Calculated properties

- Pb2CdS3(100) (Immm), 4.0 Å thick layer: GGA-PBEsol electron affinity 3.04 eV
- β-NiAl: r²SCAN density of states within about 0.4 eV of the Fermi level 0.439 states/eV per atom
- K2H6PbO6 (R-3), Se substituting for O, on 1 of 24 sublattice sites: GGA-PBEsol (remark: doubtful: the cell isn't fully relaxed) calculated widest gap near the Fermi level 1.933 eV, calculated gap between filled and empty levels 1.193 eV
- Zr3Pt2PdZn3 (P31m), Al substituting for Zn, on 1 of 9 sublattice sites: HSE substitution energy -0.83 eV
- InTe (R-3m), ultrathin sheet, 2-layer: HSEsol calculated band gap 1.52 eV; vs expt.: InTe (P63/mmc): band gap = 1.8 eV (film, 2 layers, scanning tunnelling spectroscopy)
- W2N3 (Cm), Sn substituting for W (site 1 of 3), on 1 of 12 sublattice sites: GGA-PBEsol density of states within about 0.4 eV of the Fermi level 0.209 states/eV per atom
- In3GaAs4 (P3m1), Ge substituting for Ga, on 1 of 4 sublattice sites: HSE calculated gap between filled and empty levels 0.000 eV
- SnGeSi (I-4m2), neutral Si vacancy (next to 4 Ge), 30-atom cell: HSE calculated widest gap near the Fermi level 0.466 eV, calculated gap between filled and empty levels 0.000 eV